Computed values

1. ScNi2Zn (P4/mmm): MS0 heat of formation -0.3 eV/atom
2. V2Se5 (Pmmn): r2SCAN+D3(BJ) electron effective mass 0.93 m0
3. ScRh4In3 (R-3m): HSE06 heat of formation -0.9 eV/atom
4. YHfGe (P4/nmm): optB88-vdW density of states within about 0.2 eV of the Fermi energy 0.764 states/eV per atom
5. YGaH6 (Fm-3m): PBEsol Voigt–Reuss–Hill shear modulus 18.74 GPa, E_VRH 49.42 GPa, elastic constant C11 108.2 GPa, elastic constant C12 13.94 GPa, elastic constant C44 8.95 GPa
6. Li5PSe (P4/mmm): PBEsol elastic Debye temperature θ_D 520.3 K
7. ordered Hg0.5Mg0.5S0.25Se0.75 (P3m1): LDA (remark: doubtful: it includes the strain energy of another functional's geometry) heat of formation -0.8 eV/atom
8. BaSbAs2 (C2/m): SG4 density of states within about 0.2 eV of the Fermi energy 0.154 states/eV per atom
9. BeCdHgSe3 (P3m1), -0.5% biaxial strain in the (0001) plane: HSE06 cell volume per atom 25 A^3/atom
10. BTe (Fmm2), +2.25% shear strain between [010] and [100]: HSE06+BSE E_B of the lowest-lying direct exciton 0.315 eV, RI at 589 nm (incl. excitons) 3.337
11. AuMnO2 (R-3m): BLYP magnetization M 1.0 μB per atom
12. CdLaAu2Zn2 (C2/m), on the lattice of MgLaAu2Zn2: HISS calculated band-gap energy 0.0 eV
13. alpha-Bi2SeO5 (Aem2): MACE-MPA-0+D3(BJ) (machine-learned potential) cell volume per atom 16 A^3/atom [experimental value: volume 15.91 Å³/atom (293 K, diffraction)]
14. A15 Mo3Ge (Pm-3n): r²SCAN density of states within about 0.2 eV of the Fermi energy 0.498 states/eV per atom
15. RbLaO2 (R-3m): PBEsol (remark: without LO-TO splitting) highest-frequency Γ mode without LO–TO splitting 412 cm⁻¹
16. monoclinic tetrathiafulvalene (C6H4S4), +0.5% biaxial strain in the (001) plane: HSE06+D3(BJ) calculated band-gap energy 2.2 eV
17. V6WSi (Pm-3): HSEsol density of states within about 0.2 eV of the Fermi energy 0.469 states/eV per atom
18. CsCl-type CoSi (Pm-3m), -1.5% biaxial strain in the (001) plane: WC density of states within about 0.2 eV of the Fermi energy 0.688 states/eV per atom, mean Fermi velocity ⟨v_F⟩ 3.110 10⁵ m/s, spin polarization near the Fermi level -41.18 %, highest spin magnetic moment among all atomic sites 0.501 μ_B, half-trace of the in-plane stress tensor (compression negative) 1.107 GPa
19. CsRbSrH4 (Cmcm): r²SCAN transverse sound velocity v_t of the polycrystalline aggregate 1.884 km/s, elastic Debye temperature θ_D 212.0 K
20. ZrTi2Pt (Ama2): r²SCAN heat of formation -0.6 eV/atom
21. CaMn2O5 (Pmmn), +3% uniaxial strain along [001]: PBEsol+U magnetization M 0.0 μB per atom
22. LaAu2Si2 (P4/nmm), on the lattice of UAu2Si2: HISS density of states within about 0.2 eV of the Fermi energy 0.213 states/eV per atom
23. TaNbPt3 (P4mm): vdW-DF-C09 density of states within about 0.2 eV of the Fermi energy 0.567 states/eV per atom
24. β-uranium disilicide (P6/mmm), +1% biaxial strain in the (10-10) plane: MS-B86bl magnetization M 0.6 μB per atom